NaAlSe2 (110) (I-42d), 11.7-Å-thick slab | HSE06 | ionization potential 6.20 eV
CeIrSb (Pnma) | MS-B86bl (remark: doubtful: it includes the strain energy of another functional's geometry) | formation enthalpy -0.89 eV per atom
hexagonal Ta2N (P-31m), Bi_Ta, 1 of 18 replaced | r2SCAN | ΔE_sub 5.43 eV
HfGeO4 (P-42_1m), Sb_Ge, 1 of 4 replaced | r²SCAN+D3(BJ)-ATM | computed widest gap in the density of states around EF 2.255 eV | computed energy gap between occupied and unoccupied states 0.000 eV
monoclinic AlNbO4 (C2/m) | PBEsol | lattice parameter along the a axis 12.15 angstrom | cell length b 3.767 angstrom | unit cell dimension c 6.471 angstrom; vs observed: a = 12.156, b = 3.735, c = 6.489 Å (X-ray powder diffraction, on the paper's own axes)
Al2CS (110) (I-42d), 5.3-Å-thick slab | PBEsol | E_vac − E_CBM 4.28 eV
In3Au (Fm-3m) | WC (remark: doubtful: the cell and its end members may not have kept one structure) | mixing energy relative to Au and In in the Im-3m structure -6.943 meV/atom
Sc3Hf2N4 (001) (C2/m), 6.7-Å-thick slab | PBEsol | density of states within about 0.2 eV of the Fermi energy 0.717 states/eV per atom
AgCu3Al6 (P3m1), Si substituting for Al (site 2 of 6), 1 in 18 | r2SCAN | density of states within about 0.4 eV of the Fermi energy 0.263 states/eV per atom
Mg2Zn2Se3Te (Cm), V_Zn^0 (next to 4 Se), pure-element reservoirs, 32-atom supercell | r²SCAN+D4 (remark: doubtful: it includes the strain energy of another functional's geometry) | E_f 3.87 eV
AuZn2Ga (110) (P4/mmm), 4.9-Å-thick slab | LDA (remark: doubtful: it includes the strain energy of another functional's geometry) | surface energy 0.73 J/m²
BaScAuS3 (P2_1/m) | HSE06 | computed widest gap in the density of states around EF 0.818 eV | computed energy gap between occupied and unoccupied states 0.818 eV
Co3Pd (P4/mmm), neutral O interstitial, 32-atom cell | r2SCAN | density of states within about 0.4 eV of the Fermi energy 0.773 states/eV per atom | spin polarisation in the vicinity of the Fermi level -64.29 % | M_tot per cell 48.26 μB | highest spin moment of any atom 2.070 μB
Ta2PdAl3 (P6_3/mmc) | r²SCAN+SOC | density of states within about 0.4 eV of the Fermi energy 0.371 states/eV per atom
Mg2Pd5Ag3Au2 (Cm) | vdW-DF-C09 (remark: doubtful: it includes the strain energy of another functional's geometry) | mixing energy relative to Mg2Pd5Au5 and Mg2Pd5Ag5 in the C2/m structure -13.37 meV/atom
Mg2Y2Cu (100) (Ibam), 9.5-Å-thick slab | PBEsol | density of states within about 0.2 eV of the Fermi energy 1.167 states/eV per atom